DFT results

Task: estimate the HSE06, with r2SCAN's spin-orbit correction result for LaGaTe₂ [P2₁/m, no. 11].
Answer: calculated band gap in the cell 1.45 eV

Task: estimate the HSE06, without spin-orbit coupling result for chalcopyrite-type LiPN₂.
Answer: calculated band gap in the cell 5.14 eV

Q: What does HSE06, with r2SCAN's spin-orbit correction give for CuGa₂AsTe₂ [I4̄m2, no. 119]?
A: The calculated band gap in the cell is 0.80 eV.

Task: estimate the HSE06, with r2SCAN's spin-orbit correction result for Cd2OS [Pna21] (light: lamp, lifetime: 1, gap: HSE06, bands: semilocal).
Answer: calculated band gap in the cell 1.63 eV

Q: What does HSE06, with r2SCAN's spin-orbit correction give for Ga₂SiTe [I4̄2d, no. 122]?
A: The calculated band gap in the cell is 1.27 eV.

Q: What does HSE06, without spin-orbit coupling give for NdZnAsO [P4/nmm, no. 129] (remark: 4f levels left out)?
A: The calculated band gap in the cell is 1.60 eV.
In experiments on it, the optical gap is 1.9 eV (roughly, at an unstated temperature, by optical measurement).

Q: What does HSE06, with r2SCAN's spin-orbit correction give for LiGeCl₃ [R3c, no. 161]?
A: The calculated band gap in the cell is 4.82 eV.

Q: What does HSE06, with r2SCAN's spin-orbit correction give for ScGaTe₃ [Cmc2₁, no. 36]?
A: The calculated band gap in the cell is 0.70 eV.

Q: What does HSE06, with r2SCAN's spin-orbit correction give for Cu₃Ga₃Te₄Se₂ [C2, no. 5]?
A: The calculated band gap in the cell is 1.18 eV.

Task: estimate the HSE06, with r2SCAN's spin-orbit correction result for Tl₂TeS₃ [Pnma, no. 62].
Answer: calculated band gap in the cell 1.60 eV
In the lab, it shows a smallest direct gap of 1.61 eV (UV/Vis/NIR absorption).

Task: estimate the HSE06, with r2SCAN's spin-orbit correction result for ZnInAsSe [R3m, no. 160].
Answer: calculated band gap in the cell 0.91 eV

Task: estimate the HSE06, without spin-orbit coupling result for LiSi₃P₃ [Pmc2₁, no. 26].
Answer: calculated band gap in the cell 1.58 eV